formula; space group; case; experiment; functional; remark; result
wurtzite CdTe; P63mc; -; CdTe (F-43m): volume = 34.01 Å³/atom (diffraction); PET-OMAD-S (machine-learned potential); -; mean atomic volume 34.3 Å³ per atom
Sc2VN3; P-3m1; (10-10) surface, 13.3 Å film; -; r2SCAN+D3(BJ); -; work function Φ 2.93 eV
vacancy-ordered double perovskite cesium hexaiodostannate; -; -; -; PBEsol+D3(BJ); doubtful: it includes the strain energy of another functional's geometry; formation energy from the elements -1.36 eV per atom
1T-SnSSe; -; nanosheet, 3 layers; -; PBE+D3(BJ); -; energy of cleavage 0.37 J/m2
HfTi3; P4/mmm; (110) surface, 6.4 Å film; -; r2SCAN+SOC; doubtful: it includes the strain energy of another functional's geometry; surface energy per unit area 1.73 J/m2
As4 Au1 Ba4 Li1 Pt2; Imm2; -; -; PET-MAD-S 1.6 (machine-learned potential); -; formation energy from the elements -1.13 eV per atom
Hf1 N2 W1; P-6m2; (11-20) surface, 8.8 Å film; -; DFT (LDA); -; work function Φ 4.45 eV
ordered Hf0.25Zr0.75N; Pm-3m; -; -; revTPSS; -; formation energy from the elements -1.86 eV per atom